Simulation summary

PbAtI (space group Cm) | rVV10 | V/N: 44.0 A^3/atom
TiCu2Al (space group Fm-3m), -1% biaxial strain in the (110) plane | PBEsol (remark: without LO-TO splitting) | highest phonon wavenumber at q = 0 (without LO–TO splitting): 309 cm-1
Rb<sub>2</sub>SrOsO<sub>6</sub> (space group Fm-3m, cubic), using the K<sub>2</sub>SrOsO<sub>6</sub> cell parameters | PBEsol (remark: doubtful) | theoretical energy gap: 0.95 eV
GdHAt<sub>2</sub> (space group P6<sub>3</sub>/mmc, hexagonal), using the LuHAt<sub>2</sub> cell parameters | rVV10 (remark: without LO-TO splitting) | highest phonon wavenumber at q = 0 (without LO–TO splitting): 916 cm-1
D022 VPt<sub>3</sub> (space group I4/mmm, tetragonal), +0.75% axial strain in the [110] direction | HSE06 | V/N: 14.9 A^3/atom; vs experiment: unstrained VPt3 (I4/mmm): volume = 14.58 Å³/atom (diffraction)
Mg<sub>2</sub>LaZn<sub>4</sub> (space group I4/mmm, tetragonal) | PBEsol | V/N: 18.9 A^3/atom
AgLu<sub>2</sub>AsSe<sub>2</sub> (space group I-4m2, tetragonal) | PBEsol | hole effective mass m<sub>h</sub>* harmonically averaged over directions: 0.749 m0 | G<sub>Hill</sub>: 6.42 GPa | Hill-averaged Young's modulus: 18.50 GPa | second-order elastic constant C<sub>11</sub>: 71.98 GPa | second-order elastic constant C<sub>12</sub>: 48.69 GPa
TaIr (space group I4<sub>1</sub>/amd, tetragonal) | PET-OMAD-S (machine-learned potential) | G<sub>Hill</sub>: 101.6 GPa | Hill-averaged Young's modulus: 272.0 GPa | second-order elastic constant C<sub>11</sub>: 386.4 GPa | second-order elastic constant C<sub>12</sub>: 288.9 GPa | second-order elastic constant C<sub>13</sub>: 194.9 GPa | second-order elastic constant C<sub>33</sub>: 403.2 GPa
AlVO<sub>4</sub> (aluminum orthovanadate) (space group F-43m, cubic), +2% biaxial strain parallel to (001), zero out-of-plane strain | r2SCAN (remark: without LO-TO splitting) | highest phonon wavenumber at q = 0 (without LO–TO splitting): 999 cm-1
RbAuSe (space group Cmcm, orthorhombic) | MS2 | electron effective mass m*: 0.38 m0
TaN (tantalum mononitride) (space group P-62m, hexagonal), at p = 8 GPa | rev-vdW-DF2 | V/N: 11.0 A^3/atom; vs experiment: TaN (P-62m) at ambient pressure: volume = 11.34 Å³/atom (diffraction)
TiCu<sub>2</sub>Ir (space group Fm-3m, cubic) | LDA | mean density of states in a window of roughly ±0.2 eV centred on E<sub>F</sub>: 1.397 states/eV per atom | mean Fermi speed: 2.217 10⁵ m/s
GaAl<sub>3</sub>N<sub>4</sub> (space group P3m1, trigonal), -1.2% axial strain in the [0001] direction | PET-MAD-S 1.6 (machine-learned potential) | average κ<sub>L</sub> at room temperature: 144.9 W/(m·K) | lattice thermal conductivity κ<sub>⊥</sub> (normal to c) at room temperature: 176.1 W/(m·K) | c-axis phonon thermal conductivity κ<sub>ph</sub> at room temperature: 82.71 W/(m·K) | Tr(κ<sub>L</sub>)/3 at room temperature with zero isotopic mass variance: 150.3 W/(m·K)
HfSH<sub>2</sub> (space group I4mm, tetragonal) | r2SCAN | ρ<sub>calc</sub>: 7.609 g cm⁻³ | nearest-neighbor distance averaged over all atoms: 2.060 Å | cell length a: 3.347 Å | c: 8.280 Å | mean S-site bond distance (CN = 13): 2.689 Å
Sn5Se4Te (space group Immm) | rev-vdW-DF2 | E<sub>form</sub>: -0.44 eV/atom
Cu<sub>2</sub>PbGe<sub>3</sub>As<sub>6</sub> (space group P1, triclinic) | MACE-MPA-0 (machine-learned potential) | compression modulus: 54 GPa
MgZnI2 (space group P63/mmc) | PBEsol | V/N: 40.0 A^3/atom
CsBaCO<sub>3</sub>F (space group P-6m2, hexagonal) | SevenNet-0 (machine-learned potential) | lowest zone-center optical phonon frequency (negative if imaginary): 58.47 cm-1
NiIn<sub>2</sub> (space group Fm-3m, cubic) | PBEsol+DMFT | largest long-lived d-shell local moment in the paramagnetic state: 0.037 μ_B | maximum equal-time d-shell moment: 0.942 μ_B | quasiparticle mass enhancement factor m*/m<sub>b</sub>: 1.140
BeCdGe2As4 (space group I-4), +2% uniaxial strain along [001], other dimensions held | HSE06 | lowest zone-center optical phonon frequency (negative if imaginary): 74.48 cm-1
Nb6As5P (space group P-62m) | MACE-MPA-0 (machine-learned potential) | E<sub>form</sub>: -0.73 eV/atom
Mg<sub>4</sub>ZnHgO<sub>6</sub> (space group C2/m, monoclinic) | sX-LDA | theoretical energy gap: 2.69 eV
CaCu<sub>2</sub>SiS<sub>4</sub> (space group I-42m, tetragonal), uniaxial [100] strain of +1.6%, laterally clamped | PBEsol (remark: without LO-TO splitting) | highest phonon wavenumber at q = 0 (without LO–TO splitting): 501 cm-1
Mg<sub>2</sub>BeZnS<sub>4</sub> (space group R3m, rhombohedral) | r2SCAN | electron effective mass m*: 0.30 m0
MgAu<sub>2</sub>SiSSe<sub>3</sub> (space group Cm, monoclinic) | r2SCAN | ρ<sub>calc</sub>: 6.239 g cm⁻³ | nearest-neighbor distance averaged over all atoms: 2.311 Å | cell length a: 8.198 Å | lattice parameter b: 8.027 Å | c: 7.012 Å | conventional unit cell angle β: 124.4 degrees
ZrPt<sub>6</sub>Si<sub>4</sub> (space group P-6m2, hexagonal), using the ZrNi<sub>6</sub>Si<sub>4</sub> cell parameters | HSE06 (remark: doubtful: the average over energy may be far from the value at the Fermi level itself, and can even change the other way) | mean density of states in a window of roughly ±0.4 eV centred on E<sub>F</sub>: 0.239 states/eV per atom
ZrTiGe2O8 (space group Immm) | PET-OMAD-S (machine-learned potential) | average κ<sub>L</sub> at room temperature: 9.988 W/(m·K) | Tr(κ<sub>L</sub>)/3 at room temperature with zero isotopic mass variance: 10.12 W/(m·K)
BaMg<sub>2</sub>Zn (space group R3m, rhombohedral) | PBEsol | direction-averaged resistivity scaling figure of merit (ρ<sub>0λ</sub>): 18.80 10⁻¹⁶ Ω m² | product of resistivity and electron mean free path in the ab plane: 15.55 10⁻¹⁶ Ω m² | c-axis resistivity–mean free path product: 32.31 10⁻¹⁶ Ω m² | ν<sub>VRH</sub>: 0.294 | v<sub>L</sub> (polycrystal): 3.401 km/s | S-wave velocity of the polycrystalline material: 1.838 km/s
PtTe<sub>2</sub> (platinum ditelluride) (space group P-3m1, trigonal) | PBEsol+SOC (remark: without LO-TO splitting) | highest phonon wavenumber at q = 0 (without LO–TO splitting): 169 cm-1
W<sub>2</sub>Al (space group I4/mcm, tetragonal) | r2SCAN | c-axis resistivity–mean free path product: 8.742 10⁻¹⁶ Ω m²
AgAuCd<sub>2</sub>Ga<sub>2</sub>Te<sub>6</sub> (space group P1, triclinic) | MACE-MPA-0 (machine-learned potential) | compression modulus: 37 GPa
Y2AlInO6 (space group Cm) | PBEsol | S-wave velocity of the polycrystalline material: 3.696 km/s | θ<sub>D</sub> from elastic constants: 527.6 K